Simulation summary

When PdIn₂ (I4/mcm, No. 140) is calculated with mBEEF, the density of states within about 0.4 eV of the Fermi level is 0.374 states/eV per atom.
When HgMg3Te2Se2 (Amm2) is calculated with TM, the volume is 30 Å³/atom.
When ZrTaAl (Imma, No. 74) is calculated with rMS-RPBEl, the formation energy is -0.3 eV/atom.
When Sc₃In₃GaN₇ (R3m, No. 160) is calculated with HSE06, the computed smallest direct gap is 2.038 eV.
When Bi2SiO5 (Cmc21) is calculated with HSE06, the computed band gap is 4.0 eV.
We ran r2SCAN on Cs₂RbGaF₆ (C2/m, No. 12) and found that its mean electron effective mass is 0.45 m_e.
We ran PBEsol+DMFT on NbN₂F₄ (P1̄, No. 2) and found that its largest lasting moment of a d shell in the paramagnet is 0.974 μB and its largest instantaneous moment of a d shell is 1.369 μB.
When Hf₄ZnSnO₂ (P6̄m2, No. 187) is calculated with PBEsol, the density is 12.25 g/cm³, the mean distance to the nearest neighbour is 2.418 Å, the lattice constant a is 3.196 Å, the lattice constant c is 14.26 Å and the mean distance from the O site to its 6 nearest neighbours is 2.255 Å.
We ran r2SCAN on Ga2Al2B3Sb7 (I-4m2) (remark: without LO-TO splitting) and found that its highest zone-center phonon frequency is 522 cm-1.
We ran PBEsol on SrCdZn (P4/nmm, No. 129) and found that its formation energy is -0.2 eV/atom.
When BaCa₂I₄Br₂ (C2, No. 5) is calculated with TASK, the hole mass (harmonic mean over directions) is 2.772 m_e.
When Zr5In (P-62m) is calculated with PET-OMat-S (machine-learned potential), the shear modulus (Hill average) is 43.48 GPa, the Young's modulus (Hill average) is 112.4 GPa, the elastic constant C11 is 149.0 GPa, the elastic constant C12 is 50.40 GPa, the elastic constant C13 is 63.44 GPa and the elastic constant C33 is 163.2 GPa.
When ZrTiHf₂O₈ (C222, No. 21) (on the lattice of ZrTiGe2O8) is calculated with r²SCANh, the computed smallest direct gap is 4.781 eV.
We ran PBEsol on ZnHfN2 (I-42d) (+1.6% biaxial strain in the (001) plane) and found that its computed band gap is 2.1 eV.
We ran PBEsol on CeScSi (I4/mmm, No. 139) and found that its density of states within about 0.2 eV of the Fermi level is 3.071 states/eV per atom, its spin polarisation near the Fermi level is 49.13 % and its largest spin moment on one atom is 0.679 μB. In experiments on CeScSi (P-1), the ordered moment is 1.51 μB (for Ce, 1.5 K, neutron powder diffraction).
We ran PBEsol on CsNO3 (R32) (remark: doubtful) and found that its hole mass (harmonic mean over directions) is 4.881 m_e.
We ran PBEsol+D3(BJ) on gallium monosulfide (GaS) (R3̄m, No. 166) and found that its volume is 20 Å³/atom. When GaS (P63/mmc) is measured, the volume is 21.57 Å³/atom (diffraction).
We ran PBEsol on LaGa₃Al (I4mm, No. 107) and found that its resistivity times mean free path, ρλ (along c) is 29.15 10⁻¹⁶ Ω m².
When NiCu₃ (Cmmm, No. 65) is calculated with RPA@r²SCAN, the formation energy is 0.0 eV/atom.
When Tl2TiBr6 (C2/m) (on the lattice of Tl2ZrBr6) is calculated with r2SCAN (remark: without LO-TO splitting), the highest zone-center phonon frequency is 246 cm-1.
When SrSiO3 (Pm-3m) (at 5 GPa) is calculated with SG4, the volume is 10 Å³/atom. Experiment gives SrSiO3 (C2/c) at ambient pressure a volume of 14.92 Å³/atom (293 K, diffraction).
We ran HSE06 on CdZn₅Te₆ (P3m1, No. 156) and found that its computed smallest direct gap is 1.906 eV.
We ran MACE-MPA-0+D3(BJ) (machine-learned potential) on Zn₂Sn₂GeO₈ (C2, No. 5) and found that its volume is 12 Å³/atom.
When NaLaHfSnO₆ (R3, No. 146) is calculated with LDA (remark: doubtful), the hole mass (harmonic mean over directions) is 2.675 m_e.